Calculated properties

Experimentally, BaMn2As2 (I4/mmm) has a = 4.169, c = 13.473 Å (tetragonal ThCr2Si2-type, single crystal, 293 K, single-crystal x-ray diffraction). Calculations on BaMn₂As₂ (space group I4/mmm, no. 139) with SCAN yield a unit cell dimension a of 4.137 Å and a unit-cell edge length c of 13.424 Å.

Calculations on H-phase Ti₂AlN with OFR2 yield a formation enthalpy of -1.29 eV per atom.

In experiments on BiSeI (Pnma), a = 8.707, b = 4.22, c = 10.584 Å (on the paper's own axes). Calculations on BiSeI (space group Pnma, no. 62) with revPBE+D3 yield a unit cell dimension a of 8.571 Å, a lattice constant b of 4.189 Å and a unit-cell edge length c of 10.339 Å.

In experiments on Si (Fd-3m), the longitudinal speed of sound is 8600 m/s, the transverse speed of sound is 5.34 km/s and the Debye temperature is 645 K (cubic, single crystal). Calculations on diamond cubic Si (space group Fd3̄m, no. 227) with MS2 yield a longitudinal elastic wave velocity of 9.18 km/s, a transverse elastic wave velocity of 5.53 km/s and a Debye temperature of 667 K.